Computed values

Experiment gives LiBiO3 (Pccn) an optical gap of 1.8 eV (diffuse reflectance). We ran HSE06 on LiBiO3 [R-3c] and found that its computed band gap is 1.69 eV. We ran PBE on SnWO5 [Pmn21] and found that its computed band gap is 1.20 eV. When Pt2Ni2GeSi3 [Pm] (+1.6% biaxial strain in the (001) plane, other dimensions held) is calculated with PBE, the computed band gap is 0.00 eV. Measurements on CdIn2Se4 (P-42m) find a band gap of 1.55 eV (photocurrent spectral response in a photoelectrochemical cell). When pseudocubic CdIn2Se4 is calculated with LDA, the computed band gap is 0.83 eV. When ZrHfS2Se2 [P-3m1] is calculated with vdW-DF, the computed band gap is 0.44 eV. When HgBr [P63mc] is calculated with LDA, the computed band gap is 0.00 eV. We ran HSE06 on a freestanding sheet of ZnH2O2 and found that its computed band gap is 3.79 eV. When CdI2 (P63mc) is measured, the band gap is 3.2 eV (an indirect gap, at an unstated temperature, by optical absorption, on a single crystal). When 4H-CdI2 is calculated with r2SCAN+rVV10, the computed band gap is 2.63 eV. When HfSiC2 [R3m] (+0.75% biaxial strain in the (0001) plane) is calculated with HSE06@PBE, the computed band gap is 2.09 eV. When Ir2Pt2GeSi3 [Pm] (+1% biaxial strain in the (001) plane) is calculated with r2SCAN, the computed band gap is 0.00 eV. When Li2SbNbO6 [R-3] (+2% uniaxial strain along [11-20], other dimensions held) is calculated with PW91, the computed band gap is 2.77 eV. When Ge2Bi2Te5 [Cm] is calculated with r2SCAN, the computed band gap is 0.38 eV. We ran HSE06@PBE on CsKGe2Br6 [Pm] (-3% uniaxial strain along [100], other dimensions held) and found that its computed band gap is 3.86 eV. When HfZrN [Cmmm] (at 16 GPa) is calculated with LDA, the computed band gap is 0.00 eV. When Mg3Cd3SeTe5 [P3m1] (+3.6% biaxial strain in the (10-10) plane) is calculated with GLLB-SC, the computed band gap is 1.14 eV. We ran rev-vdW-DF2 on IrPtGe2 [Pmn2_1] (at 9 GPa) and found that its computed band gap is 0.00 eV. When LiH2N [P4_2/ncm] is calculated with HSEsol, the computed band gap is 4.85 eV. When ZrSiC2 [P3m1] is calculated with PBE0@PBE, the computed band gap is 1.77 eV. When MgCdTe2 [P3m1] is calculated with LDA, the computed band gap is 1.29 eV. Experiment gives unstrained OsSi (P213) a band gap of 0.34 eV (direct). We ran GW (G0W0@PBE) on FeSi-type OsSi (+1% biaxial strain in the (111) plane) and found that its computed band gap is 0.82 eV. As measured, Nb3Se4 (P63/m) has a band gap of 0 eV (a metal, no gap). When Nb3Se4 [P6_3/m] is calculated with WC, the computed band gap is 0.00 eV. We ran rev-vdW-DF2 on In2Al4N5Sb [P3m1] (-1% biaxial strain in the (0001) plane) and found that its computed band gap is 0.00 eV. When PtNi3 [C2/m] is calculated with PBEsol, the computed band gap is 0.00 eV. When Cs2AgTaS4 [Fddd] is calculated with PBE, the computed band gap is 2.58 eV.